Calculated properties

BaAu2SnSe4 [I222]; HSE06; ε$_{inf}$: 6.93; index of refraction: 2.63; refractive index anisotropy (Δn): 0.381; R (below E$_{g}$): 0.202; α$_{el}$: 36.5 Å³ per formula unit
Cu$_{4}$P$_{8}$Si [I4$_{1}$/a]; HSE06 + spin-orbit coupling; intrinsic thermopower at 900 K: -215 μV/K
Ba$_{2}$CuF$_{6}$ [Cmce]; r²SCAN; mean linear CTE at 300 K: 26.0 ppm/°C; mean Gruneisen coefficient γ(300 K): 1.84; thermal pressure coefficient at 300 K: 4.5 MPa/K; relative volume increase due to zero-point motion: 0.85 % of volume; V(300 K): 15.54 Å^3/atom; mass density at 300 K: 5.37 g cm⁻³; vs experimental value: volume = 15.09 Å³/atom (diffraction)
Cu$_{3}$S$_{2}$Se$_{2}$V [Cmm2]; r²SCAN; total (electronic + ionic) dielectric constant: 7.7
AgBiMo$_{4}$O$_{14}$ [I4], holes in the valence band; HSE06 + spin-orbit coupling (remark: The holes are so heavy that they may hop rather than move in bands, which the calculation assumes); 900 K Seebeck coefficient when doped to 1e+18 carriers per cubic centimeter: 788 μV/K; 900 K Seebeck coefficient when doped to 1e+19 carriers per cubic centimeter: 590 μV/K; 900 K Seebeck coefficient when doped to 1e+20 carriers per cubic centimeter: 391 μV/K; 900 K Seebeck coefficient when doped to 1e+21 carriers per cubic centimeter: 190 μV/K
AlSi$_{2}$Tm$_{2}$ [Immm]; r²SCAN; ρ$_{a}$(300 K): 29 μΩ cm; electrical resistivity along the b axis at 300 K: 16 μΩ cm; resistivity ρ$_{c}$ at T = 300 K: 41 μΩ cm
CaSnZn [P6$_{3}$/mmc]; r²SCAN + spin-orbit coupling (remark: The undoped crystal's own electrons and holes change the coefficient by 10 μV/K or more up to 10²⁰ per cm³ at 300 K, up to 10²⁰ at 600 K and up to 10²⁰ at 900 K, and the second set's often at heavier doping and lower temperature too. Those values, of which some even have their sign reversed, hang on the overlap, and on giving electrons and holes the same relaxation time. r2SCAN can close a real gap. HSE06 gives these bands no gap); intrinsic electron or hole concentration at 300 K: 1.8e+20 cm^-3; intrinsic electron or hole concentration at 600 K: 2.2e+20 cm^-3; intrinsic electron or hole concentration at 900 K: 2.8e+20 cm^-3
AgS2O6F2 [P21/c]; r²SCAN and HSE06; ε$_{inf}$: 2.88; phonon contribution to the static permittivity: 2.60; index of refraction: 1.70; refractive index anisotropy (Δn): 0.210; R (below E$_{g}$): 0.067; α$_{el}$: 15.2 Å³ per formula unit
P$_{2}$Se$_{6}$Te [R3], holes in the valence band; HSE06 + spin-orbit coupling; 300 K Seebeck coefficient when doped to 1e+18 carriers per cubic centimeter: 618 μV/K; 300 K Seebeck coefficient when doped to 1e+19 carriers per cubic centimeter: 420 μV/K; 300 K Seebeck coefficient when doped to 1e+20 carriers per cubic centimeter: 228 μV/K; 300 K Seebeck coefficient when doped to 1e+21 carriers per cubic centimeter: 83 μV/K
GaSe$_{2}$ [P1], at 300 kelvin; r²SCAN+rVV10; frequency ω at which the normalized cumulative κ$_{L}$ reaches 50%: 39 1/cm; frequency ω at which the normalized cumulative κ$_{L}$ reaches 90%: 90 1/cm
CuGd$_{3}$S$_{7}$Si [P6$_{3}$], at 300 kelvin; r²SCAN; κ$_{ph}$: 2.3 W/(m·K); lattice contribution to thermal conductivity in the isotopically pure limit: 2.3 W/(m·K); lattice thermal conductivity of a polycrystal with 100 nm grains: 1.5 W/(m·K); lattice contribution to the thermal diffusivity: 1.3 mm²/s; isochoric heat capacity per unit volume: 1.80 MJ/(m³ K); heat-capacity-weighted phonon–phonon linewidth in per cent of frequency: 1.7
Nb$_{2}$PS$_{10}$ [P2$_{1}$2$_{1}$2]; r²SCAN and r²SCAN+rVV10; ε$_{inf}$: 5.17; phonon contribution to the static permittivity: 0.54; index of refraction: 2.27; refractive index anisotropy (Δn): 0.482; R (below E$_{g}$): 0.151; α$_{el}$: 44.9 Å³ per formula unit
YCl3 [C2/m], at 300 K; r²SCAN+rVV10; v$_{median}$ of heat carriers along the axis of smallest κ: 0.98 km/s; median relaxation time of heat-carrying phonons along the lowest-κ direction: 7.0 ps
Cl$_{3}$CsNi [P6$_{3}$/mmc]; r²SCAN+U+rVV10; magnetic moment per atom: 0.00 Bohr magnetons per atom
InIr$_{2}$Nb$_{2}$Sb [I$\bar{4}$2d]; r²SCAN + spin-orbit coupling (remark: The undoped crystal's own electrons and holes change the coefficient by 10 μV/K or more up to 10¹⁸ per cm³ at 600 K and up to 10¹⁹ at 900 K, and the second set's often at heavier doping and lower temperature too. Those values, of which some even have their sign reversed, hang on the gap, and on giving electrons and holes the same relaxation time. HSE06 gives these bands a gap of 1.00 eV); undoped a-axis Seebeck coefficient at 300 K: -51 μV/K; undoped a-axis Seebeck coefficient at 600 K: -23 μV/K; undoped a-axis Seebeck coefficient at 900 K: -62 μV/K; intrinsic c-axis thermopower at 300 K: -466 μV/K; intrinsic c-axis thermopower at 600 K: -320 μV/K; intrinsic c-axis thermopower at 900 K: -254 μV/K
LiEuH3 [Pm-3m]; r²SCAN; scattering efficiency of the most intense Raman band: 0 ×10⁻⁹ per cm per sr; summed Raman efficiency ΣS_i (all peaks): 0 ×10⁻⁹ per cm per sr